Relaxed structures from a DFT study of BP (F-43m) with Ge on 3.12% of the P sites (1.3×10²¹ cm⁻³); periodic array of neutral dopants, at the undoped r2SCAN lattice

They can include metastable forms, forms that only their symmetry keeps from distorting, and reference structures, such as a clean host or a free molecule. Many lattices were held, and may come from another functional.

A doped cell (32 B, 1 Ge and 31 P atoms), relaxed in r2SCAN on the undoped crystal's lattice:
64
Lattice="9.0723 0 0 0 9.0723 0 0 0 9.0723" pbc="T T T"
B 9.069 0.004 0.006
B 6.805 2.267 0.007
B 4.536 4.537 0.005
B 2.265 6.808 0.005
P 1.138 1.146 1.132
P 5.664 1.125 1.132
P 3.402 3.403 1.139
P 7.948 3.409 1.132
P 1.131 5.673 1.139
P 5.67 5.671 1.139
P 3.4 7.942 1.139
P 7.926 7.935 1.132
B 0.047 2.319 2.222
B 6.754 9.025 2.222
B 2.263 0.004 2.274
B 4.539 2.268 2.274
B 2.274 4.545 2.275
B 6.805 4.534 2.274
B 4.528 6.799 2.275
B 9.069 6.81 2.274
P 3.401 1.136 3.405
Ge 7.936 1.137 3.406
P 1.138 3.409 3.395
P 5.664 3.409 3.417
P 3.401 5.672 3.406
P 7.937 5.672 3.406
P 1.138 7.935 3.416
P 5.664 7.935 3.394
B 4.538 0.004 4.537
B 2.263 2.268 4.537
B 4.528 4.545 4.536
B 9.069 4.534 4.537
B 2.274 6.799 4.536
B 6.805 6.81 4.537
B 6.753 2.32 4.588
B 0.048 9.025 4.588
P 1.138 1.125 5.678
P 5.664 1.147 5.679
P 3.399 3.403 5.672
P 7.926 3.409 5.679
P 1.131 5.671 5.672
P 5.671 5.673 5.672
P 3.402 7.942 5.672
P 7.948 7.935 5.678
B 2.274 0.006 6.815
B 6.805 0.004 6.804
B 4.528 2.267 6.815
B 9.068 2.268 6.804
B 2.265 4.537 6.806
B 6.806 4.545 6.815
B 4.536 6.808 6.806
B 9.067 6.799 6.815
P 3.401 1.136 7.942
P 7.937 1.136 7.941
P 1.13 3.402 7.941
P 5.671 3.403 7.943
P 3.401 5.672 7.942
P 7.937 5.672 7.942
P 1.131 7.942 7.942
P 5.671 7.942 7.941
B 4.528 0.005 9.069
B 2.273 2.267 9.069
B 9.067 4.545 9.069
B 6.806 6.799 9.069
